Computed values

Calculations on Ti2Rh2SbAs (space group P-4m2) with GGA-PBEsol yield a lowest zone-center optical phonon frequency (negative if imaginary) of 116.3 cm⁻¹.
Calculations on TaWPt$_{6}$ (space group P-6m2) with PET-OMat-S (machine-learned potential) yield an elastic tensor component C$_{44}$ of 83.19 GPa, a Poisson's ratio from the Hill-averaged bulk and shear moduli of 0.337, a v$_{L}$ (polycrystal) of 4.373 km/s, a speed of sound (shear waves, polycrystal) of 2.167 km/s and a θ$_{D}$ from elastic constants of 289.1 K.
Calculations on MgCo$_{5}$ (space group P-62m) (on the lattice of MgRh5) with HSEsol (remark: doubtful: a control may not isolate what it is meant to, or may not be quite as described) yield a magnetic moment per atom of 1.63 μB per atom.
With AM05, we obtain for Sc$_{2}$NiBi (space group Amm2) a volume of 20.5 Å³/atom.
Calculations on NaMgAs (space group P-6m2) with HISS yield a computed band gap E$_{g}$ of 0.74 eV.
With M08-SO, we obtain for ordered As$_{2}$Se$_{1.5}$Te$_{1.5}$ (space group Cm) (-2% biaxial strain in the (100) plane) a computed direct gap E$_{g}$,dir of 2.511 eV.
Calculations on LaScAu$_{2}$O$_{6}$ (space group P2/m) with GGA-PBEsol yield a volume of 14.2 Å³/atom.
With HSE12s, we obtain for wolframite-type nickel(II) molybdate (space group P2/c) (+1% biaxial strain in the (010) plane) (remark: not the ground state) a magnetic moment per atom of 0.33 μB per atom.
Calculations on Hf$_{2}$AgCu (space group P4/mmm) with GGA-PBEsol yield a lowest zone-center optical phonon frequency (negative if imaginary) of 73.03 cm⁻¹, a phonon-limited basal-plane resistivity at room temperature of 29.77 micro-ohm cm, a ρ$_{ph}$(300 K) along c of 52.67 micro-ohm cm, an EPC constant λ of 1.038 and an electronic MFP λ$_{e}$ (T = 300 K) of 2.333 nm.
Calculations on C$_{3}$BrN (space group P2$_{1}$/m) with PET-OMAD-S+D3(BJ) (machine-learned potential) (remark: without LO-TO splitting) yield an ω$_{max}$(Γ) of 2283 cm⁻¹.
With LDA, we obtain for elemental sulfur (S) (space group Cmme) (at 1.5 GPa) a lowest zone-center optical phonon frequency (negative if imaginary) of 93.39 cm⁻¹.
Calculations on Pd$_{7}$Cd (space group Fm-3m) (+2.4% uniaxial strain along [110]) with r²SCAN yield a computed band gap E$_{g}$ of 0.00 eV.
With HSE, we obtain for GaAl$_{3}$As$_{3}$Sb (space group P3m1) (-2.4% biaxial strain in the (0001) plane) a computed direct gap E$_{g}$,dir of 0.997 eV, an energy difference ΔE with respect to the unstrained lattice of 14.35 meV/atom and a direction-averaged in-plane stress σ$_{ip}$ (positive for tension) of -4.057 GPa.
Calculations on CuAu-ordered GaAlAs2 (space group P-4m2) with GGA-PBEsol yield a computed band gap E$_{g}$ of 1.00 eV.
Calculations on YAg (space group Cmcm) with AM05 yield a formation energy per atom of -0.30 eV per atom. In experiments on YAg (Pm-3m), the formation enthalpy is -53.6 kJ/mol.
Calculations on CaYNi2As2 (space group P-3m1) with PET-OMat-S (machine-learned potential) yield an elastic tensor component C$_{44}$ of 38.21 GPa, a Poisson's ratio from the Hill-averaged bulk and shear moduli of 0.291, a v$_{L}$ (polycrystal) of 4.939 km/s, a speed of sound (shear waves, polycrystal) of 2.683 km/s and a θ$_{D}$ from elastic constants of 334.0 K.
With r²SCAN, we obtain for GdIr$_{2}$Ga$_{2}$ (space group I4/mmm) an elastic tensor component C$_{13}$ of 110.2 GPa, an elastic tensor component C$_{33}$ of 219.5 GPa, an elastic tensor component C$_{44}$ of 55.06 GPa, a maximum local spin moment of 7.157 μ_B, a Poisson's ratio from the Hill-averaged bulk and shear moduli of 0.319 and a v$_{L}$ (polycrystal) of 4.220 km/s.
With r²SCAN, we obtain for L12 titanium trialuminide (+1% uniaxial strain along [110]) an electronic density of states near the Fermi level (within about 0.2 eV) of 0.555 states/eV per atom, a mean magnitude of the group velocity on the Fermi surface of 5.376 10⁵ m/s, an energy difference ΔE with respect to the unstrained lattice of 0.973 meV/atom and a σ (uniaxial, tension positive) of 1.941 GPa.
With r²SCAN, we obtain for LaInSi$_{2}$ (space group P-3m1) a formation energy per atom of -0.45 eV per atom.
With SevenNet-l3i5 (machine-learned potential), we obtain for Be$_{2}$PdO$_{4}$ (space group Cmmm) a lowest zone-center optical phonon frequency (negative if imaginary) of -487.0 cm⁻¹.
With r²SCAN, we obtain for Ni$_{6}$Zn$_{2}$C (space group Fm-3m) a volume of 10.5 Å³/atom.
With GGA-PBEsol, we obtain for AgCuHgGeS$_{4}$ (space group I-4) a formation energy per atom of -0.29 eV per atom.
With rSCAN, we obtain for ScV2N3 (space group Immm) a computed band gap E$_{g}$ of 0.00 eV.
Calculations on La3GdY4Bi4 (space group C2/m) with r²SCAN yield a magnetic moment per atom of 0.72 μB per atom.